DFT results

B19 TiAu martensite, (110) surface, slab thickness = 3.6 Å; RPBE; total magnetic moment per atom 0.7 μ_B/atom
kagome FeGe; DFT-LDA; total magnetic moment per atom 0.6 μ_B/atom [experiment: FeGe (B20, P213): saturation moment per atom 0.5 μB (bulk, field-saturated helimagnet)]
CrZn2Te3 (#44), (010) surface, slab thickness = 6.6 Å; DFT (PBE); total magnetic moment per atom 0.7 μ_B/atom
FeMo3 (#225); DFT (PBEsol); total magnetic moment per atom 0.5 μ_B/atom
L10 NiFe (#123); DFT (PBE); total magnetic moment per atom 1.6 μ_B/atom [experiment: Fe0.5Ni0.5 (alloy, Fm-3m): saturation moment per atom 1.56 μB (single crystal, 300 K, disordered, volume magnetization)]
ThCo2Sn2 (#129), (100) surface, slab thickness = 4.4 Å; DFT (PBEsol); total magnetic moment per atom 0.0 μ_B/atom
HfVO4, (010) film, thickness ≈ 13 Å, indexed as {110} in the underlying tetragonal cell, S substituted for the outermost O; r2SCAN meta-GGA; total magnetic moment per atom 0.2 μ_B/atom
CoFe3 (#123); PW91; total magnetic moment per atom 2.3 μ_B/atom [experiment: Fe0.75Co0.25 (alloy, Im-3m): saturation moment per atom 2.45 μB (magnetization)]
Sr2VO4, (001) film, roughly 13 Å in thickness, outermost Sr sites occupied by Ca; r2SCAN meta-GGA; total magnetic moment per atom 0.1 μ_B/atom
TiPS3 (#148), sheet, 3 layers thick; DFT-LDA (remark: doubtful); total magnetic moment per atom 0.0 μ_B/atom
Ru2CoCuAl2 (#10); DFT-LDA; total magnetic moment per atom 0.2 μ_B/atom
Cr2Cl3Br3 (#146); rev-vdW-DF2; total magnetic moment per atom 0.8 μ_B/atom